First-principles data

Calculations on C2 Ta1 W3 [P6_3/mmc] with SevenNet-0 (machine-learned potential) (remark: without LO-TO splitting) yield an ω_max(Γ) of 596 cm-1.

With optB88-vdW, we obtain for GaN (gallium nitride) (uniaxially strained by -2.4% along [1-100]) (remark: without LO-TO splitting) an ω_max(Γ) of 660 cm-1. Experimentally, unstrained GaN (P63mc) has a highest zone-centre phonon of 692 cm⁻¹ (300 K, inelastic x-ray scattering).